MACE-MPA-0 (machine-learned potential) gives Mg2SrUO6 (R-3) a frequency of the lowest Γ-point optical mode (negative values denote imaginary frequencies) of 95.83 cm^-1.
PBEsol predicts that NiIn2O4 (Imma) (constrained to the NiGa2O4 lattice) has an optical reflectivity at a wavelength of 589 nm of 17.19 %, an index of refraction at 589 nm of 2.277, a k (589 nm) of 0.509, an index of refraction at 193 nm of 2.006 and a k (193 nm) of 1.034.
PBEsol gives SiGe3 (P3m1) (+3% (0001) biaxial strain, out-of-plane dimension fixed) a calculated Eg of 0.00 eV.
MEAM (force field) gives Mn6Co7 (R-3m) an elastic tensor component C44 of 41.54 GPa, a VRH Poisson's ratio of 0.346, a polycrystalline longitudinal sound velocity of 5.516 km/s, a transverse elastic wave velocity in the polycrystal of 2.676 km/s and a Debye temperature (elastic) of 394.1 K.
SCAN+rVV10 predicts that LuIn2 (P6/mmm) has a near-Fermi-level density of states (DOS, window half-width ≈ 0.2 eV) of 0.361 states/eV per atom and an average electron speed at the Fermi level of 7.038 10⁵ m/s.
r2SCAN+D4 gives AgH2OCl (Pmma) ((001) biaxial strain, ε = +2%) a strong-absorption onset (α = 10 μm⁻¹) of 4.376 eV, an optical reflectivity at a wavelength of 589 nm of 9.344 %, an index of refraction at 589 nm of 1.881, a k (589 nm) of 0.001, an index of refraction at 193 nm of 1.978 and a k (193 nm) of 0.565.
rev-vdW-DF2 gives VSn2PtS8 (P2/m) (under uniaxial strain of -3.6% in the [100] direction, other dimensions fixed) a mean nearest-neighbour distance of 2.462 Å, a shortest Sn–neighbor distance in the first coordination shell of 2.525 Å and a first-shell Sn bond distance (max.) of 2.558 Å.
HSE06 gives dicobalt arsenide (I4/mmm) a calculated Eg of 0.00 eV.
SevenNet-l3i5 (machine-learned potential) predicts that SrNiCuSi (R3m) (remark: without LO-TO splitting) has an ω_max(Γ) of 333 cm^-1.
PBEsol+DMFT predicts that YCu2O4 (I4_1/a) ((001) biaxial strain, ε = +3%) has a maximum long-time d-shell magnetic moment in the paramagnetic phase of 0.331 μB, an instantaneous d-shell moment (maximum over sites) of 0.864 μB and a m*/m_band of 2.178.
DD-RSH-CAM gives Ag3SO4F (P-43m) ((001) biaxial strain, ε = -1.2%) a calculated Eg of 4.47 eV.
HSE06 predicts that Mg4IrPtIn2 (P-6m2) has a heat of formation of -0.52 eV/atom.
In experiments on CS14 (R-3m), the volume is 25.30 Å³/atom (diffraction). HSE06+D3 gives CS14 (R-3m) a mean atomic volume of 27.9 Å^3/atom.
In experiments on unstrained NbAl3 (tI8 (Al3Ti type), I4/mmm), the band gap is 0 eV (a metal, no gap). HSE06 gives D022 niobium trialuminide (+1.5% shear, axes [100] and [001]) a calculated Eg of 0.00 eV.
SCAN predicts that VTaMnGe (F-43m) (constrained to the VCrMnGe lattice) (remark: doubtful: the cells may be in different spin or electronic states, so their differences needn't come from the stated change) has a net magnetic moment μ of 0.63 Bohr magnetons per atom.
PBEsol predicts that MnAu8Cu2 (C2/m) has a mean atomic volume of 15.8 Å^3/atom.